compound & space group & observed & functional & formation energy [eV/atom] \\
\hline
tetragonal NdNi2As2 & P4/nmm, No. 129 & - & DFT (r2SCAN) & -0.89 \\
NiPO4 & Pnma & - & r2SCAN+U & -1.77 \\
cubic K$_{3}$IrH$_{6}$ & Fm$\bar{3}$m & - & DFT (r2SCAN) & -0.47 \\
orthorhombic Sr$_{3}$V$_{2}$H$_{2}$O$_{5}$ & Immm & - & DFT (r2SCAN) & -2.41 \\
Zn2AlCr3Se8 & R-3m & - & DFT (r2SCAN) & -0.89 \\
UAs & R-3m & UAs (Fm-3m): formation enthalpy -234.3 kJ/mol (298.15 K, National Bureau of Standards selected thermochemical value) & DFT (r2SCAN) & -1.20 \\
trigonal Cu$_{2}$ScInO$_{4}$ & P$\bar{3}$m1 & - & DFT (r2SCAN) & -1.96 \\
triclinic NbV$_{2}$O$_{6}$ & P1 & - & r2SCAN+U & -2.64 \\
monoclinic ZnInGaSe$_{2}$S$_{2}$ & C2 & - & DFT (r2SCAN) & -0.81 \\
rhombohedral Cs$_{2}$Cd(SeO$_{3}$)$_{2}$ & R$\bar{3}$m & - & DFT (r2SCAN) & -1.40 \\
trigonal LiMgAlF$_{6}$ & P321 & - & DFT (r2SCAN) & -3.72 \\
BaMnF6 & R-3m & - & r2SCAN+U & -3.29 \\
orthorhombic CsGdZnSe$_{3}$ & Cmcm & - & r2SCAN+rVV10 & -1.64 \\
rhombohedral Ba$_{4}$CoRe$_{2}$O$_{12}$ & R$\bar{3}$m & - & r2SCAN+U & -2.57 \\
triclinic BaAg$_{2}$GeSe$_{3}$S & P1 & - & r2SCAN+rVV10 & -0.86 \\
SrBON & P21/c & - & DFT (r2SCAN) & -2.18 \\
Gd2SCl4 & C2/c & - & DFT (r2SCAN) & -2.55 \\
Ho3SbO3 & C2/m & - & DFT (r2SCAN) & -3.17 \\
PtP2O6F2 & P-3 & - & r2SCAN+rVV10 & -2.00 \\
AgB4O6F & C2 & - & DFT (r2SCAN) & -2.34 \\
Ca3MgO4 & Cmmm & - & DFT (r2SCAN) & -3.07 \\
tetragonal MgCdSe$_{2}$ & P$\bar{4}$m2 & - & r2SCAN+rVV10 & -1.09 \\
rhombohedral Sr$_{3}$In(BO$_{3}$)$_{3}$ & R$\bar{3}$ & - & DFT (r2SCAN) & -2.86 \\
rhombohedral PbTa$_{2}$V$_{2}$O$_{11}$ & R$\bar{3}$m & - & DFT (r2SCAN) & -2.66 \\
orthorhombic MnTi$_{2}$O$_{5}$ & Cmcm & - & r2SCAN+U & -3.00 \\
BiMgVO5 & P21/c & - & DFT (r2SCAN) & -2.36 \\
trigonal Th$_{2}$N$_{2}$S & P$\bar{3}$m1 & - & DFT (r2SCAN) & -2.27 \\
rhombohedral RbSmSe$_{2}$ & R$\bar{3}$m & - & r2SCAN+rVV10 & -2.04 \\
orthorhombic LaGaOSe$_{2}$ & Pca2$_{1}$ & - & DFT (r2SCAN) & -2.06 \\
hexagonal Al$_{3}$BC$_{3}$ & P6$_{3}$cm & - & DFT (r2SCAN) & -0.22 \\
monoclinic BiAsSe$_{3}$ & P2$_{1}$/m & - & r2SCAN+rVV10 & -0.22 \\
monoclinic Lu$_{15}$YO$_{24}$ & C2 & - & DFT (r2SCAN) & -3.86 \\